DFT results

[r2SCAN+U] Na2WTcO6 [P21/c, no. 14]: net magnetization = 0.00 Bohr magnetons per atom
[DFT-r2SCAN] LiBeSbF6 [P21, no. 4]: theoretical density = 3.56 g/cc, ΔE vs. competing phases = 58 meV per atom, E_coh = 4.39 eV atom⁻¹
[DFT-HSE06] Rb2YbF4 [Cmce, no. 64]: computed smallest direct gap = 0.77 eV
[DFT-r2SCAN] RbNi2S2 [I4/mmm, no. 139] (remark: the magnetic order is undecided): largest site-resolved magnetic moment = 1.14 Bohr magnetons, Js = 0.36 T, magnitude of the spin polarization at the Fermi level = 48 %, lowest energy among non-FM spin configurations, referenced to FM = 1 meV per magnetic atom
[DFT-r2SCAN] LaIrSbO [P4/nmm, no. 129]: theoretical density = 9.68 g/cc, ΔE vs. competing phases = 9 meV per atom, E_coh = 6.03 eV atom⁻¹, electronic DOS g(EF) = 0.31 per eV per atom
[r2SCAN+U] Pt2CrO6 [C2/m, no. 12]: incompressibility = 163 GPa
[r2SCAN+U] AlCrO2 [R-3m, no. 166]: incompressibility = 178 GPa
[DFT-r2SCAN] WO3 [P4/nmm]: incompressibility = 166 GPa [expt.: WO3 (P21/c): bulk modulus = 27 GPa]
[DFT-r2SCAN] NaTl2AlF6 [Fm-3m, no. 225]: ΔHf = -2.99 eV atom⁻¹
[r2SCAN+rVV10] KTi2VO6 [C2/m, no. 12]: theoretical density = 3.59 g/cc, ΔE vs. competing phases = 12 meV per atom, E_coh = 6.31 eV atom⁻¹
[DFT-PBE] GdPdBi [F-43m, no. 216]: net magnetization = 0.00 Bohr magnetons per atom
[r2SCAN+rVV10] CsRb2Au3As2 [R-3m, no. 166]: ΔHf = -0.58 eV atom⁻¹
[r2SCAN+rVV10] TlAuS2 [Cmcm, no. 63]: V/N = 28.1 A^3/atom
[DFT-r2SCAN] Zr2V3Fe [P63/mmc]: ΔHf = -0.05 eV atom⁻¹
[r2SCAN+rVV10] CaBeSi [P63/mmc, no. 194]: incompressibility = 67 GPa
[DFT-r2SCAN] Lu5Ir3B [P63/mcm, no. 193]: computed Eg = 0.00 eV
[DFT-PBE] tetragonal Mn3Ge [I4/mmm]: ΔHf = -0.11 eV atom⁻¹
[DFT-r2SCAN] MoGa2 [Fddd]: computed Eg = 0.00 eV
[DFT-r2SCAN] HfMnP [P-62m, no. 189]: V/N = 14.4 A^3/atom
[r2SCAN+U] CuMn2F6 [P21/c, no. 14]: computed smallest direct gap = 0.81 eV
[r2SCAN+rVV10] MgMn2Cl6 [C2/m, no. 12]: V/N = 22.4 A^3/atom
[DFT-r2SCAN] NbNBr [R-3m]: V/N = 18.1 A^3/atom
[r2SCAN+rVV10] GaSBr [P3m1]: theoretical density = 4.05 g/cc, ΔE vs. competing phases = 18 meV per atom, E_coh = 3.39 eV atom⁻¹
[DFT-r2SCAN] TcGa2Ge [Pmn21, no. 31]: theoretical density = 7.16 g/cc, E_coh = 4.19 eV atom⁻¹
[DFT-HSE06] Na3AgO2 [Ibam]: V/N = 14.6 A^3/atom [expt.: volume = 14.68 Å³/atom (diffraction)]
[DFT-PBE] Ta2Ir2InSb [I-42d, no. 122]: theoretical density = 13.50 g/cc, E_coh = 6.41 eV atom⁻¹
[DFT-r2SCAN] LaCuH [P4/mmm, no. 123]: largest site-resolved magnetic moment = 0.06 Bohr magnetons, Js = 0.06 T, magnitude of the spin polarization at the Fermi level = 27 %, lowest energy among non-FM spin configurations, referenced to FM = 5.7 meV per magnetic atom
[r2SCAN+rVV10] AuGaO2 [I41/a, no. 88]: ΔHf = -1.06 eV atom⁻¹
[DFT-r2SCAN] Ta3Fe2SiC3 [P4/mmm, no. 123]: V/N = 11.4 A^3/atom
[DFT-r2SCAN] SrLaNiO4 [Cmmm]: largest site-resolved magnetic moment = 1.31 Bohr magnetons, Js = 0.00 T, lowest energy among non-FM spin configurations, referenced to FM = -75.2 meV per magnetic atom
[DFT-HSE06] matlockite-type lead bromide fluoride: V/N = 23.2 A^3/atom [expt.: volume = 22.10 Å³/atom (diffraction)]
[r2SCAN+rVV10] Tl3BiCl6 [P42/m, no. 84]: theoretical density = 5.92 g/cc, ΔE vs. competing phases = 11 meV per atom, E_coh = 3.00 eV atom⁻¹